Calculated properties

Crystal & Space group & Theory & Total magnetic moment per atom [μB per atom] & expt. \\
\hline
PdNi4 & R-3m, No. 166 & DFT (r2SCAN) & 0.68 & - \\
CoPd & Pmmm, No. 47 & DFT (r2SCAN) & 1.11 & CoPd (alloy, Fm-3m): saturation moment per atom = 1.165 μB (magnetic induction) \\